Simulation summary

[MACE-MPA-0 (machine-learned potential)] NaNbSe2 [#194], -2.4% biaxial strain parallel to (0001) (remark: without LO-TO splitting): highest zone-center phonon frequency = 287 cm⁻¹
[PET-MAD-S 1.6 (machine-learned potential)] 2H-SiC, +2.4% biaxial strain parallel to (10-10) (remark: without LO-TO splitting): highest zone-center phonon frequency = 795 cm⁻¹ [lab value: unstrained SiC (3C (zinc blende), F-43m): highest zone-centre phonon = 797.5 cm⁻¹ (292 K, FTIR reflectance)]
[r2SCAN meta-GGA] SD-Li2PNO2, +1% biaxial strain parallel to (010) (remark: without LO-TO splitting): highest zone-center phonon frequency = 1099 cm⁻¹
[MACE-MPA-0 (machine-learned potential)] HfTa2O6 [#164] (remark: doubtful: it relaxed to a cell whose proportions differ from the given one's by over 8%; without LO-TO splitting): highest zone-center phonon frequency = 522 cm⁻¹
[PBE+D3(BJ)] SnPbO2 [#99], -3% biaxial strain parallel to (001) (remark: without LO-TO splitting): highest zone-center phonon frequency = 481 cm⁻¹
[SevenNet-0 (machine-learned potential)] Zr3GeO8 [#47] (remark: without LO-TO splitting): highest zone-center phonon frequency = 798 cm⁻¹
[SevenNet-0 (machine-learned potential)] FeSi-type CoGe, 20 GPa (remark: without LO-TO splitting): highest zone-center phonon frequency = 305 cm⁻¹
[PET-OMat-S (machine-learned potential)] Ge2GaSbTe5 [#8] (remark: without LO-TO splitting): highest zone-center phonon frequency = 201 cm⁻¹
[PET-MAD-S 1.6 (machine-learned potential)] ordered Cd0.25Hg0.25Zn0.5S [#156] (remark: without LO-TO splitting): highest zone-center phonon frequency = 336 cm⁻¹
[PET-OMat-S (machine-learned potential)] Nb6InSn [#200] (remark: without LO-TO splitting): highest zone-center phonon frequency = 185 cm⁻¹
[GFN1-xTB (tight binding)] ordered Pb3Mg0.5Zn0.5Se4 [#10] (remark: without LO-TO splitting): highest zone-center phonon frequency = 193 cm⁻¹
[MACE-MPA-0 (machine-learned potential)] ordered CdSn0.5Ge0.5O3 [#146] (remark: without LO-TO splitting): highest zone-center phonon frequency = 610 cm⁻¹
[r2SCAN meta-GGA] TiWN2 [#25] (remark: doubtful: differences from other cells or methods may come from unequal k-meshes, smearings or other settings; without LO-TO splitting): highest zone-center phonon frequency = 635 cm⁻¹
[GFN1-xTB (tight binding)] WSSe, ultrathin sheet, both in-plane lattice constants changed by -2% (remark: without LO-TO splitting): highest zone-center phonon frequency = 432 cm⁻¹
[DFT-LDA] Pb2OTe [P-4m2] (remark: without LO-TO splitting): highest zone-center phonon frequency = 148 cm⁻¹
[DFT (PBE)] galena (PbS) [#225] (remark: without LO-TO splitting): highest zone-center phonon frequency = 49 cm⁻¹ [lab value: highest zone-centre phonon = 65 cm⁻¹ (at 300 K)]